Simulation summary

* BaSrCu₂Si₂ (space group P-3m1): LDA DOS within ~0.2 eV of E_F 0.677 states/eV per atom
* Pt₅P₂(001) surface (space group C2/c), 11.0 Å thick layer: r²SCAN DOS within ~0.2 eV of E_F 0.448 states/eV per atom
* Bi₂S₃O₁₂ (space group C2/c), P-on-O substitution (site 3 of 6), 1-in-24 replacement: PBEsol net spin magnetic moment per cell 1 μB, largest local spin magnetic moment μ_spin 0.403 μB
* EuMn2As2 (space group P-3m1): PBEsol lattice parameter along the a axis 4.044 Å, cell parameter along the c axis 6.906 Å; vs experiment: a = 4.285, c = 7.222 Å (trigonal CaAl2Si2-type, 300 K, hexagonal setting, powder XRD)